Computed values

## zinc monosulfide (P3m1, No. 156), biaxial ε∥ = -1%, (10-10) plane
DD-r2SCANH results
computed bandgap: 3.9 eV
experiment: ZnS (sphalerite, F-43m): band gap 3.8 eV (p-type)

## ZnHgBe2Te4 (Cm, No. 8)
r²SCAN results
direction-averaged hole mass mh (harmonic mean): 0.268 m0

## Mo2TiZrSi2 (P4mm, No. 99)
vdW-DF-cx results
N(E) within ~0.2 eV of EF: 0.657 states/eV per atom

## Cs3Fr2HBr4 (Cm, No. 8)
r2SCAN+D4 results
formation energy per atom: -1.7 eV per atom

## Zn2Co2Si (P-3m1, No. 164)
MACE-MPA-0 (machine-learned potential) results
c44: 65.34 GPa
Poisson's ratio (Voigt–Reuss–Hill average): 0.315
polycrystalline longitudinal sound velocity: 5.677 km/s
transverse wave speed cT in a polycrystalline solid: 2.951 km/s
Debye temperature from elastic constants: 415.5 K

## SrB2S4 (Cccm)
mBJ results
CBM effective mass: 0.68 m0

## MoNa2O2Se2 (C2/c, No. 15), constrained to the Na2MoO2S2 lattice
r²SCAN results
computed minimum direct energy gap: 1.640 eV

## AlGa2In2P5 (Imm2, No. 44)
PET-OMAD-S (machine-learned potential) results
Debye temperature from elastic constants: 349.5 K

## In3Zn3PtPd2Zr3 (Imm2, No. 44)
r2SCAN+D3(BJ)-ATM results
remark: doubtful: it includes the strain energy of another functional's geometry
formation energy per atom: -0.6 eV per atom

## Zn3CdS4 (Amm2, No. 38)
r2SCAN+D3(BJ) results
ε(0): 9

## Ge (P43212), +3% biaxial strain in the (001) plane, other dimensions held
Tersoff (force field) results
strain energy per atom: 15.00 meV atom⁻¹
average in-plane stress (σxx + σyy)/2 (tensile > 0): 3.520 GPa

## Na2KSb (Fm-3m, No. 225), biaxial ε∥ = +1.6%, (001) plane
LDA results
volume per atom: 27 Å³ per atom

## SnCdCuAgSeS3 (P1, No. 1), biaxial ε∥ = +1.5%, (010) plane
PBEsol results
remark: without LO-TO splitting
highest optical phonon frequency at Γ: 305 1/cm

## CuNiCo (P4mm, No. 99)
PBEsol results
total magnetic moment per atom: 0.7 μB per atom

## Pd2Co3La (Cmmm, No. 65), -3% strain applied along the [010] axis
r²SCAN results
volume per atom: 16 Å³ per atom

## GaIn3Ca2Te8 (Pm, No. 6), biaxial ε∥ = +1.2%, (010) plane
evGW0@r2SCAN results
computed bandgap: 1.8 eV

## Ni2CoBa6Ge3 (Cm, No. 8)
r²SCAN results
total magnetic moment per atom: 0.2 μB per atom

## Cd4Se3Te (R-3m, No. 166)
HSE06 results
volume per atom: 24 Å³ per atom

## PbBaFr2F6 (R3, No. 146)
B3LYP+SOC results
computed bandgap: 6.0 eV

## Ga2Au2Ba (I4/mmm, No. 139), [001] axis strained by +2.25%, remaining dimensions unchanged
PBEsol results
remark: without LO-TO splitting
highest optical phonon frequency at Γ: 159 1/cm

## InZnPTe (R3m, No. 160)
MACE-MPA-0+D3(BJ) (machine-learned potential) results
volume per atom: 27 Å³ per atom

## Ga2V2Y (I4/mmm, No. 139)
GAM results
remark: without LO-TO splitting
highest optical phonon frequency at Γ: 289 1/cm

## RbCs3KF5 (Cm)
PBEsol results
average high-frequency dielectric constant: 2.317
mean long-wavelength refractive index: 1.522

## GaCuCl4 (I-4, No. 82)
r²SCAN results
volume per atom: 25 Å³ per atom
experiment: GaCuCl4 (P-42c): volume 24.90 Å³/atom (288 K, diffraction)